Rb2SeCl6 in Fm-3m by r2SCAN+rVV10 -> bulk elastic modulus 19 GPa
CaWO4 (calcium wolframate) in P2/c by DFT (r2SCAN) -> bulk elastic modulus 84 GPa [experiment: CaWO4 (scheelite, I41/a): bulk modulus 74 GPa (powder, ADXRD in diamond-anvil cell)]
Ta4GaC2 (tantalum gallium carbide) in Cmcm by DFT (r2SCAN) -> bulk elastic modulus 250 GPa
Cr2ZrSbO8 in Cmmm by r2SCAN+U -> bulk elastic modulus 218 GPa
T′-praseodymium cuprate in I4/mmm by DFT (r2SCAN) -> bulk elastic modulus 146 GPa [experiment: bulk modulus 160 GPa (powder, 300 K, X-ray diffraction under pressure)]
CaLaBi6 intermetallic in P4/mmm by r2SCAN+rVV10 -> bulk elastic modulus 55 GPa
HfNb2Mn intermetallic in Immm by DFT (r2SCAN) -> bulk elastic modulus 171 GPa
Ba2MgAu4Si3 (barium magnesium gold silicide) in P-4m2 by DFT (r2SCAN) -> bulk elastic modulus 78 GPa
DyPdGa intermetallic in Pnma by DFT (r2SCAN) -> bulk elastic modulus 105 GPa
LaRuGeSi2 in I4mm by DFT (r2SCAN) -> bulk elastic modulus 115 GPa
Y4AlSe2 (yttrium aluminum selenide) in Cmcm by r2SCAN+rVV10 -> bulk elastic modulus 70 GPa
Mg2IrAg2 in I4/mmm by DFT (r2SCAN) -> bulk elastic modulus 100 GPa
C18H18Cl2F4N2Pd in P-1 by r2SCAN+rVV10 -> bulk elastic modulus 13 GPa
Y2NiGa intermetallic in P2_1/m by DFT (r2SCAN) -> bulk elastic modulus 70 GPa
Sc4CoGa12 intermetallic in Im-3m by DFT (r2SCAN) -> bulk elastic modulus 96 GPa
Hf4Al3 in P6/mmm by DFT (r2SCAN) -> bulk elastic modulus 123 GPa